First-principles data

Task: estimate the DFT-HSE06 result for orthorhombic CuIn2MnS4 [Amm2].
Answer: largest spin moment on one atom 4.285 μB

Q: What does HSE12 give for TiMn2Se6 [P-3m1]?
A: The largest spin moment on one atom is 3.858 μB.

Q: What does TASK give for rhombohedral Cu3Mn3Se8 [R-3m] (↑↑↓ spin order)?
A: The largest spin moment on one atom is 3.679 μB.

Task: estimate the rVV10+SOC result for triclinic C32H22CuN8O4S4 [P1] (P = 2 GPa).
Answer: largest spin moment on one atom 0.317 μB and largest orbital moment on one atom, in size 0.012 μB

Task: estimate the PBE0 result for monoclinic F12FeMn3Pb2 [C2].
Answer: largest spin moment on one atom 4.455 μB

Q: What does DFT (LDA) give for triclinic CuMnO2 [P-1] (+2% (001) biaxial strain, out-of-plane dimension fixed)?
A: The largest spin moment on one atom is 3.809 μB.
When unstrained CuMnO2 (triclinic, magnetically ordered, P-1) is measured, the ordered moment is 3.05 μB (powder, for Mn, earlier neutron diffraction).

Q: What does DFT-HSE06 give for Ba6Ni5O15 [R32]?
A: The largest spin moment on one atom is 1.700 μB.

Q: What does DFT (LDA) give for triclinic CNiO5 [P1] (udud magnetic order)?
A: The largest spin moment on one atom is 0.818 μB and the energy relative to the parallel start is -0.422 meV per Ni atom.